We ran DFT (PBE) on W2MoGeSi5 (space group Cm) and found that its atomic volume is 14 Å3/atom.
We ran optB88-vdW on cubic zirconium monophosphide (P = 2.5 GPa) and found that its atomic volume is 18 Å3/atom. In experiments on ZrP (Fm-3m) at ambient pressure, the volume is 18.30 Å³/atom (diffraction).